First-principles data

Task: estimate the DFT-HSE06 result for GaIn3P3As [Pm, monoclinic] (remark: without LO-TO splitting).
Answer: highest-frequency Γ mode without LO–TO splitting 351 1/cm

Task: estimate the DFT-r2SCAN result for Bi2GeO5 [Cmc21, orthorhombic] (biaxial ε_∥ = +1.5%, (100) plane) (remark: without LO-TO splitting).
Answer: highest-frequency Γ mode without LO–TO splitting 860 1/cm

Task: estimate the DFT (LDA) result for Sr3Ga2O6 [I4/mmm] (remark: without LO-TO splitting).
Answer: highest-frequency Γ mode without LO–TO splitting 657 1/cm

Q: What does DFT-HSE06 give for L21 InPd2Mn (biaxial ε_∥ = -0.75%, (001) plane) (remark: without LO-TO splitting)?
A: The highest-frequency Γ mode without LO–TO splitting is 183 1/cm.

Task: estimate the SOGGA result for intermetallic ZrGa2 [P6/mmm, hexagonal] (+4.5% shear, axes [0001] and [11-20]) (remark: without LO-TO splitting).
Answer: highest-frequency Γ mode without LO–TO splitting 303 1/cm

Measurements on Pb3O4 (minium, P42/mbc) find a highest zone-centre phonon of 548 cm⁻¹ (powder, 295 K, micro-Raman).
Q: What does DFT-PBEsol give for Pb3O4 (lead oxide) [Pbam, orthorhombic] (remark: without LO-TO splitting)?
A: The highest-frequency Γ mode without LO–TO splitting is 494 1/cm.

Q: What does PET-OMat-S (machine-learned potential) give for intermetallic Hf2CuRh [P4/mmm, tetragonal] (remark: without LO-TO splitting)?
A: The highest-frequency Γ mode without LO–TO splitting is 149 1/cm.

Task: estimate the r²SCAN+rVV10 result for MoZrSeTe3 [P3m1, trigonal] (remark: without LO-TO splitting).
Answer: highest-frequency Γ mode without LO–TO splitting 276 1/cm

Q: What does DFT-r2SCAN give for SrSiN2 [I-42d, tetragonal] (keeping the SrGeN2 lattice) (remark: without LO-TO splitting)?
A: The highest-frequency Γ mode without LO–TO splitting is 859 1/cm.

Task: estimate the DFT-HSE06 result for Hg2Zn3S5 [R3m] (+2% uniaxial strain along [11-20]) (remark: without LO-TO splitting).
Answer: highest-frequency Γ mode without LO–TO splitting 332 1/cm

Task: estimate the vdW-DF result for ZrHfS2Te2 [P-3m1, trigonal] (remark: without LO-TO splitting).
Answer: highest-frequency Γ mode without LO–TO splitting 294 1/cm

Q: What does DFT-PBEsol give for Hg4SiGe3Te4 [P3m1, trigonal] (biaxial ε_∥ = -2.25%, (0001) plane) (remark: without LO-TO splitting)?
A: The highest-frequency Γ mode without LO–TO splitting is 238 1/cm.